Computed values

| Compound | Symmetry | Case | Functional | Remark | Magnetization M [Bohr magnetons per atom] | expt. |
|---|---|---|---|---|---|---|
| Mn₂Ni₃Zn | P4/mmm, tetragonal | - | PBE | - | 1.45 | - |
| Mn₂Te₃ | R3̄c, rhombohedral | +1.6% biaxial strain parallel to (0001), zero out-of-plane strain | PBEsol | - | 0.00 | - |
| Co₂NiCu | I4/mmm, tetragonal | - | PW91 | - | 0.95 | - |
| iron platinum | R3̄m, rhombohedral | - | PBE | - | 1.59 | FePt (P4/mmm): saturation moment per atom 1.7 μB (magnetization) |
| CoFeCr₄S₈ | F4̄3m, cubic | - | PBE | not the ground state; doubtful | 0.84 | - |
| Hg₂CrOF₅ | P3₁, trigonal | - | r2SCAN | - | 0.33 | - |
| ordered MnSe₀.₅Te₀.₅ | - | sheet | AM05 | not the ground state | 1.16 | - |
| RhCu | Pm3̄m, cubic | - | PBEsol | doubtful: differences from other cells or methods may come from unequal k-meshes, smearings or other settings | 0.25 | - |
| FeNbO4 | Cmmm | - | PBEsol | - | 0.00 | - |
| WVSe₄ | - | sheet, keeping the WMoSe₄ lattice | vdW-DF-C09 | - | 0.12 | - |
| K₂AgCoF₆ | Fm3̄m, cubic | - | PBE | - | 0.28 | - |
| TaCoTi | P3m1, trigonal | - | AM05 | - | 0.17 | - |